DFT results

At the PET-OMat-S (machine-learned potential) level, NiCo2Ag (#99) shows a V/N of 12.6 Å3/atom.

According to MACE-MPA-0 (machine-learned potential), AuLiS2 (#58) has a V/N of 20.3 Å3/atom.

As measured, TiSrO3 (Pm-3m) has a volume of 11.91 Å³/atom (diffraction). At the r2SCAN level, cubic TiSrO3 (#221) shows a V/N of 12.0 Å3/atom.

At the LDA level, Ga2ScN3 (#156) shows a V/N of 12.1 Å3/atom.

According to PBE, Ag4Zn3Sc (#229) has a V/N of 17.3 Å3/atom.

At the PBE level, TaBiBa2O6 (#25) (+1% uniaxial strain along [001]) shows a V/N of 18.3 Å3/atom.

According to PBE, AlNb6Sb (#200) has a V/N of 18.1 Å3/atom.

Measurements on Cu (Fm-3m) find a volume of 11.79 Å³/atom (293 K, diffraction). According to LDA, Cu (#225) has a V/N of 10.9 Å3/atom.

Experiment gives ZnY (Pm-3m) a volume of 22.56 Å³/atom (diffraction). At the PBEsol level, B2 ZnY shows a V/N of 21.8 Å3/atom.

According to PET-MAD-S 1.6 (machine-learned potential), Nb2SeS (#187) has a V/N of 16.6 Å3/atom.

According to PBEsol, Sn7C (#8) has a V/N of 28.6 Å3/atom.

According to PET-OMAD-S+D3(BJ) (machine-learned potential), AlGaLi2O4 (#12) (+1.5% biaxial strain in the (010) plane) has a V/N of 8.4 Å3/atom.

Measurements on NbSi2 (P6222) find a volume of 14.60 Å³/atom (diffraction). According to PBEsol, C40 NbSi2 (#180) has a V/N of 14.4 Å3/atom.

In the lab, unstrained Ba2CaOsO6 (Fm-3m) shows a volume of 14.60 Å³/atom (diffraction). At the PBEsol level, Ba2CaOsO6 (Fm-3m) (+0.5% biaxial strain in the (111) plane) (remark: not the ground state) shows a V/N of 14.5 Å3/atom.

When unstrained GaN (P63mc) is measured, the volume is 11.52 Å³/atom (diffraction). According to Tersoff (force field), cubic GaN (-0.75% biaxial strain in the (001) plane) has a V/N of 11.3 Å3/atom.

At the PET-OMat-S+D3(BJ) (machine-learned potential) level, Al4FeHgSe8 (#216) (+0.75% biaxial strain in the (001) plane) shows a V/N of 21.9 Å3/atom.

In experiments on MnSbS2Br (C2/m), the volume is 23.38 Å³/atom (diffraction). At the PBEsol level, MnSbS2Br (#12) (no spin) shows a V/N of 18.9 Å3/atom.

According to PBE, NaEuZn2 (P4/mmm) (at 1 GPa) has a V/N of 23.9 Å3/atom.

As measured, CuInSe2 (I-42d) at ambient pressure has a volume of 24.29 Å³/atom (diffraction). According to vdW-DF2, CuInSe2 (P-4m2) (at 1 GPa) has a V/N of 28.0 Å3/atom.

Experiment gives unstrained CuHf2 (I4/mmm) a volume of 18.64 Å³/atom (diffraction). According to SevenNet-l3i5 (machine-learned potential), C11b CuHf2 (+1.6% biaxial strain in the (001) plane) has a V/N of 18.9 Å3/atom.

According to PBE, TiMg2GeO6 (#146) (-0.5% biaxial strain in the (0001) plane) has a V/N of 10.2 Å3/atom.

According to PBEsol, SiGe (Cm) has a V/N of 21.3 Å3/atom.

Measurements on CsCrF4 (P-62m) find a volume of 17.28 Å³/atom (293 K, diffraction). According to PBE+U, CsCrF4 (P-62m) has a V/N of 18.4 Å3/atom.

According to PBEsol, SnMg14Li (#38) has a V/N of 22.2 Å3/atom.

According to PET-OMat-S (machine-learned potential), Ni2Mn6CN (#123) has a V/N of 11.4 Å3/atom.

According to LDA, MoWSe2Te2 (#187) (+2.4% biaxial strain in the (0001) plane) has a V/N of 22.2 Å3/atom.

At the PBEsol level, ZrHfBa2O6 (#225) (+1% biaxial strain in the (001) plane) shows a V/N of 14.7 Å3/atom.

According to PBEsol, SnSi2O6 (#21) (at 2 GPa) has a V/N of 15.9 Å3/atom.

At the PBEsol level, Ti8CN3 (#10) (at 9 GPa) shows a V/N of 11.8 Å3/atom.

At the GFN1-xTB (tight binding) level, WMo3Se8 (#44) (+3.6% biaxial strain in the (010) plane) shows a V/N of 21.0 Å3/atom.

At the PBE level, V4Ni4GaSi3 (P-43m) shows a V/N of 13.9 Å3/atom.

At the PBE+D3(BJ) level, TiZrSe2S2 (#156) (+1% biaxial strain in the (0001) plane) shows a V/N of 21.4 Å3/atom.